Computed values

We ran r²SCAN+U on triclinic Cs2CoPu3O12 (space group No. 2) and found that its calculated least direct gap is 1.06 eV and its calculated band gap with spin-orbit coupling is 0.85 eV.

We ran GW (G0W0 from HSE06) on tetragonal MgZrNi2Bi2 (space group No. 122) and found that its calculated least direct gap is 0.46 eV, its quasiparticle weight at valence top is 0.76, its quasiparticle weight at conduction bottom is 0.74, its calculated band gap with spin-orbit coupling is 0.47 eV and its calculated least direct gap with spin-orbit coupling is 0.47 eV.

When orthorhombic AgGaSeS (space group No. 24) is calculated with GW (G0W0 from r²SCAN), the calculated least direct gap is 2.14 eV, the calculated band gap with spin-orbit coupling is 2.12 eV and the calculated least direct gap with spin-orbit coupling is 2.12 eV. Experimentally, AgGaSeS (alloy, I-42d) has a band gap of 2.33 eV (nanostructure, UV-vis absorption edge extrapolation).

When monoclinic Cr(O2)F2 (space group No. 12) is calculated with r²SCAN+rVV10, the calculated least direct gap is 1.05 eV.